CaNaPO$_4$ [Cmcm, no. 63] by r²SCAN+U → atomic volume 12.6 Å^3/atom; vs measured: CaNaPO4 (Pna21): volume 12.04 Å³/atom (diffraction)
KBaSb [F-43m] by r2SCAN meta-GGA → atomic volume 46.7 Å^3/atom
Ni$_2$Y [Fd-3m, no. 227] by r2SCAN meta-GGA → atomic volume 15.1 Å^3/atom; vs measured: volume 15.36 Å³/atom (diffraction)
AuCuDy$_2$Sr$_2$Te$_3$Se$_3$ [P2$_1$/m, no. 11] by r²SCAN+rVV10 → atomic volume 27.1 Å^3/atom
AgYTe$_2$ [P-42$_1$m, no. 113] by r2SCAN meta-GGA → atomic volume 29.9 Å^3/atom
AlNaGe$_5$ [P1, no. 1] by r²SCAN+rVV10 → atomic volume 22.6 Å^3/atom
W$_3$Sn$_2$Ti$_3$CdO$_{18}$ [P-1, no. 2] by r2SCAN meta-GGA → atomic volume 12.2 Å^3/atom
Ca4SnTe5 [C2/m] by r2SCAN meta-GGA → atomic volume 32.7 Å^3/atom
wurtzite BeS by r²SCAN+rVV10 → atomic volume 14.4 Å^3/atom
HfO2 [Pc] by PBE0 → atomic volume 11.3 Å^3/atom; vs measured: HfO2 (P21/c): volume 11.53 Å³/atom (diffraction)
Cu$_2$Ba$_3$O$_6$ [Cmmm, no. 65] by HSE06+D3 → atomic volume 16.2 Å^3/atom
Ru$_4$Zr$_3$Sc [Im-3m, no. 229] by r2SCAN meta-GGA → atomic volume 17.1 Å^3/atom
Zn2GaAl [R3m] by r²SCAN+rVV10 → atomic volume 15.3 Å^3/atom
GeSe [R-3m, no. 166] by r²SCAN+D4 → atomic volume 24.0 Å^3/atom; vs measured: GeSe (Pnma): volume 22.57 Å³/atom (diffraction)
Be$_6$Rh$_2$Ni [P-3m1, no. 164] by r2SCAN meta-GGA → atomic volume 9.4 Å^3/atom
PbBa$_3$Te$_4$ [Pmmm, no. 47] by r²SCAN+rVV10 → atomic volume 41.0 Å^3/atom
In$_5$CuK$_4$Se$_{10}$ [Cc, no. 9] by r2SCAN meta-GGA → atomic volume 29.3 Å^3/atom
Ag2ZnGeTe4 [Pc] by r²SCAN+rVV10 → atomic volume 30.0 Å^3/atom
AlAsO$_4$ [Cmcm, no. 63] by r2SCAN meta-GGA → atomic volume 10.5 Å^3/atom; vs measured: AlAsO4 (P3121): volume 13.68 Å³/atom (diffraction)
Sn$_6$TiO$_8$ [P2$_1$/c, no. 14] by r2SCAN meta-GGA → atomic volume 17.5 Å^3/atom
GaCo$_2$La$_6$ [Immm, no. 71] by r2SCAN meta-GGA → atomic volume 28.2 Å^3/atom
SnPo [P6$_3$/mmc, no. 194] by r²SCAN+rVV10 → atomic volume 34.2 Å^3/atom
MoCoHg$_2$O$_6$ [P-1, no. 2] by r²SCAN+U → atomic volume 15.7 Å^3/atom
GaLuCs$_2$O$_4$ [Cmc2$_1$, no. 36] by r²SCANh → atomic volume 21.7 Å^3/atom
rhombohedral Zn$_{17}$Dy$_2$ by r2SCAN meta-GGA → atomic volume 15.4 Å^3/atom; vs measured: volume 16.04 Å³/atom (diffraction)
AlLa$_2$I$_3$ [P-3m1, no. 164] by r2SCAN meta-GGA → atomic volume 38.9 Å^3/atom
Al$_2$GaLiO$_5$ [Ima2, no. 46] by r2SCAN meta-GGA → atomic volume 10.4 Å^3/atom
Al$_2$GeSe [I-42d, no. 122] by HSE06 hybrid DFT → atomic volume 23.8 Å^3/atom
Zn$_5$Ba$_2$O$_7$ [Cmc2$_1$, no. 36] by r2SCAN meta-GGA → atomic volume 14.3 Å^3/atom
MoMgSrBaO$_6$ [F-43m, no. 216] by DFT (PBEsol) → atomic volume 12.6 Å^3/atom
Nb$_2$TaLiNa$_2$O$_6$ [Cmcm, no. 63] by r2SCAN meta-GGA → atomic volume 10.4 Å^3/atom
ScTe$_3$ [Cmcm, no. 63] by r2SCAN meta-GGA → atomic volume 28.9 Å^3/atom